We ran HSEsol on scheelite-type YVO₄ (I4₁/a) and found that its computed energy band gap is 4.25 eV. When YVO4 (zircon, I41/amd) is measured, the band gap is 3.8 eV (single crystal, optical absorption and reflectance).

When ScGaBiAlO₆ (R3) is calculated with GGA-PBE, the hole eff. mass (directional harmonic avg.) is 1.879 m_0, the shear modulus (VRH average) is 70.77 GPa, the isotropic Young's modulus in the Voigt–Reuss–Hill (VRH) scheme is 182.4 GPa, the elastic stiffness coefficient c11 is 287.9 GPa, the elastic stiffness coefficient c12 is 136.5 GPa and the elastic stiffness coefficient c13 is 70.34 GPa.

When Va_C× (next to 3 Ge and 1 Si) in Si₂CGe (Pm) (relative to the pure elements, supercell of 32 atoms) is calculated with GGA-PBE (remark: doubtful: it includes the strain energy of another functional's geometry), the defect formation enthalpy ΔHf is -0.20 eV.

When ordered Si₀.₅Ge₀.₅C₇ (Imm2) is calculated with PET-OMat-S (machine-learned potential), the bulk modulus is 308 GPa.

We ran GGA-PBEsol on ScNbSi₂ (Pmn2₁) and found that its bulk modulus is 147 GPa.

When Ba₂Sr₂IrRhO₈ (Amm2) is calculated with GGA-PBEsol, the E_form is -2.06 eV per atom.

We ran PBEsol+D3(BJ) on an ultrathin sheet of In₃Se₂S (remark: doubtful) and found that its CBM depth below vacuum is 4.48 eV.

When Sb₃As₅ (R3m) is calculated with SevenNet-l3i5 (machine-learned potential), the volume is 26.1 Å³ per atom.

When TiSi (010) (Cmmm) (thickness t = 6.2 Å) is calculated with GGA-PBEsol, the near-Fermi-level density of states (DOS, window half-width ≈ 0.2 eV) is 0.751 states/eV per atom.

When Cu_Zn× in NiCu₂Zn (P4/mmm) (biaxial ε∥ = -1.6% on (001), 32 atoms/cell) is calculated with GGA-PBEsol, the average outward breathing displacement of the defect's nearest neighbours is -0.013 Å and the maximum change in position of a host atom is 0.020 Å.

We ran GGA-PBEsol on CsCdBr₃ (P6₃/mmc) and found that its volume is 33.7 Å³ per atom. Experiment gives CsCdBr3 (P63mc) a volume of 34.87 Å³/atom (293 K, diffraction).

When P_Si (site 3 of 3) in ordered Si₀.₈₇₅Ge₀.₁₂₅ (P-42m) (1-in-28 doping, with +2.4% equibiaxial strain parallel to (001)) is calculated with GGA-PBEsol, the lattice constant a is 5.592 Å, the c is 5.281 Å, the average distance from the impurity site to the 4 nearest atoms is 2.370 Å and the change in average atomic volume is -1.361 %.

When Sb2NbAsO10 (Amm2) is calculated with GGA-PBE, the crystal density is 4.264 g cm⁻³, the mean nearest-neighbour (NN) spacing is 1.844 Å, the lattice constant a is 6.929 Å, the b-axis length is 6.891 Å, the c is 9.321 Å and the average bond length from Sb to its 5 closest atoms is 1.948 Å.

We ran r2SCAN+D3(BJ) on an ultrathin sheet of CdCl₂ (R-3m) (4-layer slab) and found that its CBM depth below vacuum is 4.02 eV.

We ran PBE+U on Fe₂O₃ (R-3c) and found that its highest spin magnetic moment among all atomic sites is 4.174 Bohr magnetons. As measured, Fe2O3 (R-3c) has an ordered moment of 5 μB (α, corundum, for Fe).

When ordered CuIn₀.₅Al₀.₅O₂ (C2/m) is calculated with vdW-DF-C09 (remark: doubtful: it includes the strain energy of another functional's geometry), the E_form is -1.66 eV per atom.

We ran MACE-MPA-0 (machine-learned potential) on Te_As (site 2 of 4) in In₅AlP₂As₄ (Pm) (1 of 8 replaced) and found that its substitutional energy is 0.24 eV.

When Ti2TaAl3 (Pmmm) is calculated with EAM (force field) (remark: doubtful: it relaxed to a cell whose proportions differ from the given one's by over 8%), the volume is 17.6 Å³ per atom.

We ran GGA-PBEsol on Ti₂GeO₆ (C2) and found that its crystal density is 2.857 g cm⁻³, its mean nearest-neighbour (NN) spacing is 1.771 Å, its b-axis length is 5.600 Å, its angle β between the conventional lattice vectors a and c is 92.49 degrees and its average bond length from Ti to its 4 closest atoms is 1.809 Å.

We ran PET-MAD-S 1.6 (machine-learned potential) on ordered AlAs₀.₅P₀.₅ (P-4m2) and found that its ΔE_mix vs. F-43m AlAs and F-43m AlP is 7.515 meV atom⁻¹.

When CoCu (11-20) (P-6m2) (thickness t = 3.7 Å) is calculated with GGA-PBEsol (remark: doubtful: it includes the strain energy of another functional's geometry), the surface energy σ is 2.70 J m-2.

We ran PBE+D3 on Ge₇C (Cm) (remark: doubtful: it includes the strain energy of another functional's geometry) and found that its E_form is 0.29 eV per atom.

When the (111) surface of Au (Fm-3m) (21.2 Å film) is calculated with PBEsol+D3(BJ), the near-Fermi-level density of states (DOS, window half-width ≈ 0.2 eV) is 0.298 states/eV per atom.

We ran r²SCAN on TaW₃Mo (Fmm2) and found that its E_form is -0.05 eV per atom.

When orthorhombic Mo₂C (010) (thickness t = 9.1 Å) is calculated with GGA-PBE, the surface energy σ is 2.97 J m-2.

We ran PBE+SOC on Zr_Hf in HfMoN₂ (P-6m2) (x_Zr = 25%) (remark: doubtful: differences from other cells or methods may come from unequal k-meshes, smearings or other settings) and found that its near-Fermi-level density of states (DOS, window half-width ≈ 0.4 eV) is 0.549 states/eV per atom.

We ran MACE-MPA-0 (machine-learned potential) on Bi_Se in RbAu₃Se₂ (P-3m1) (1 of 12 replaced) (remark: doubtful: it relaxed to a cell whose proportions differ from the given one's by over 8%) and found that its substitutional energy is 1.12 eV.

We ran AM05 on YScInN₃ (I4mm) (remark: doubtful) and found that its orientationally averaged electronic relative permittivity εr,∞ is 10.92 and its mean long-wavelength refractive index is 3.305.

When rock-salt SnS (Fm-3m) is calculated with r²SCAN, the ω_max(Γ) of the simulation cell is 102.8 cm^-1.

We ran GGA-PBE on an ultrathin sheet of CdTiBr₆ and found that its CBM depth below vacuum is 5.60 eV.

When Va_Ag× in AgAlSeTe (I2₁2₁2₁) (supercell of 32 atoms) is calculated with GGA-PBEsol, the average outward breathing displacement of the defect's nearest neighbours is -0.213 Å and the maximum change in position of a host atom is 0.286 Å.

We ran GGA-PBE on V substituting for Nb in Ta3NbC4 (Pm-3m) (1 in 4) and found that its substitutional energy is 0.46 eV.